First-principles data

Crystal; Symmetry; System; Functional; Remark; Result; lab value
UNi2P2; I4/mmm; (100) surface, 7.4 Å thick film; HSE06; -; "near-Fermi-level density of states (DOS, window half-width ≈ 0.2 eV) 0.358 states/eV per atom; spin polarisation near the Fermi level 3.39 %; maximum atom-resolved spin moment 2.503 Bohr magnetons"; -
NiAgCu4Al2; R3m; (11-20) surface, 6.2 Å thick film; PBEsol; -; near-Fermi-level density of states (DOS, window half-width ≈ 0.2 eV) 0.419 states/eV per atom; -
InAl4N5; I-4; -; PBEsol+D3; -; computed smallest direct gap 3.037 eV; Al0.8In0.2N (alloy, P63mc): band gap 4.24 eV (film, along c, 300 K, spectroscopic ellipsometry)
SrCdAsI; R-3m; nanosheet, 1L nanosheet; PBEsol; -; EA 4.84 eV; -
TaNiPdAu; F222; -; HSE06; -; "polycrystalline shear wave velocity 1.923 km s⁻¹; Debye temperature (elastic) 263.5 K"; -
cubic tin(II) telluride; -; Pt-on-Sn substitution (Pt_Sn), substitution level 1/16; HSE06; doubtful: it includes the strain energy of another functional's geometry; substitutional energy 1.28 eV; -
Co4NiVS8; R3m; neutral Ni-on-S antisite (next to 4 Co), 28-atom cell; PBEsol; -; "near-Fermi-level density of states (DOS, window half-width ≈ 0.4 eV) 0.548 states/eV per atom; spin polarisation near the Fermi level -23.88 %; total magnetic moment per cell 4.339 Bohr magnetons; maximum atom-resolved spin moment 1.349 Bohr magnetons"; -
SrNbIr; P4/nmm; -; r²SCAN; -; near-Fermi-level density of states (DOS, window half-width ≈ 0.4 eV) 0.769 states/eV per atom; -
BaCaAu2; P4/mmm; (110) surface, 5.3 Å film; HSE06; -; WF 2.35 eV; -
Sc3Rh2In3; P-62m; Ru-on-Rh substitution (Ru_Rh), substitution level 1/6; PBEsol; -; substitutional energy 1.09 eV; -
SrZr2Pt2; I4/mmm; neutral Pt self-interstitial (Pt_i), periodic cell with 25 atoms; r²SCAN; -; near-Fermi-level density of states (DOS, window half-width ≈ 0.4 eV) 0.530 states/eV per atom; -
Ca2Pt4Zn3Ga; P-4m2; neutral missing Zn atom (v_Zn) (4-fold site), periodic cell with 30 atoms; r²SCAN; -; near-Fermi-level density of states (DOS, window half-width ≈ 0.4 eV) 0.305 states/eV per atom; -
cubic perovskite BaNbO3; -; Al-on-Nb substitution (Al_Nb), substitution level 1/7; HSE06; -; substitutional energy -0.99 eV; -
La2MoO5; I4/m; Nb-on-Mo substitution (Nb_Mo), substitution level 1/4; HSE06; doubtful; substitutional energy -1.62 eV; -
SrCu2O3; Cmmm; Se-on-O substitution (Se_O) (6-fold site), substitution level 1/18; vdW-DF; -; near-Fermi-level density of states (DOS, window half-width ≈ 0.4 eV) 0.311 states/eV per atom; -
Heusler MgNi2Sb; -; (110) surface, 4.3 Å thick film; r²SCAN+rVV10; -; E_surf 0.98 J/m^2; -
RhNiSiGe3; Cm; -; MACE-MPA-0 (machine-learned potential); -; mean atomic volume 16.1 Å^3/atom; -
HfZrTaS6; P312; neutral Hf self-interstitial (Hf_i), periodic cell with 27 atoms; rVV10; -; near-Fermi-level density of states (DOS, window half-width ≈ 0.4 eV) 0.434 states/eV per atom; -
La6In2Al; P-62m; (10-10) surface, 7.3 Å thick film; PBEsol; -; computed Eg 0.00 eV; -
TaRuGe; P-6m2; -; WC; doubtful: it includes the strain energy of another functional's geometry; formation energy -0.38 eV atom⁻¹; -
Nb2FePd; P4/mmm; -; TM; doubtful: it includes the strain energy of another functional's geometry; formation energy -0.15 eV atom⁻¹; -
Th2S2SeH2; -; Ce-on-Th substitution (Ce_Th) in a sheet, 12.5% Ce-doped; PBEsol; doubtful; E_vac − E_VBM 7.14 eV; -
Fe2Ni7; P-31m; (0001) surface, 18.1 Å thick film; EAM (force field); -; E_surf 1.68 J/m^2; -
CaInO2Cl; C2/m; neutral missing O atom (v_O) (next to 1 Ca and 3 In), supercell size: 30 atoms, reference: pure elements; PBEsol; -; E_f 3.97 eV; -
HfMo2Ga2; P4/mbm; -; PBEsol; without LO-TO splitting; top zone-centre optical mode 311 cm^-1; -
Ti3Mo2Pt; Cmmm; (010) surface, 19.9 Å thick film; PBEsol; -; near-Fermi-level density of states (DOS, window half-width ≈ 0.2 eV) 0.997 states/eV per atom; -
alpha-zirconium diiodide; P2_1/m; nanosheet, 4L; rVV10; -; cleaving energy 0.34 J/m^2; -
NbMoS4; Pmmn; nanosheet, 1L nanosheet; r²SCAN+D3(BJ); -; WF 6.17 eV; -
Y3CuAl3Ge2; P31m; neutral missing Al atom (v_Al), periodic cell with 27 atoms; LDA; -; near-Fermi-level density of states (DOS, window half-width ≈ 0.4 eV) 0.447 states/eV per atom; -
Ta3B4; Immm; P-on-B substitution (P_B) (9-fold site), substitution level 1/20; HSE06; -; near-Fermi-level density of states (DOS, window half-width ≈ 0.4 eV) 0.251 states/eV per atom; -
Sc2WBiO8; Cmmm; -; optB88-vdW; -; near-Fermi-level density of states (DOS, window half-width ≈ 0.4 eV) 0.115 states/eV per atom; -
TiVMoCo; P4mm; (110) surface, 6.4 Å thick film; HSE06; -; WF 4.51 eV; -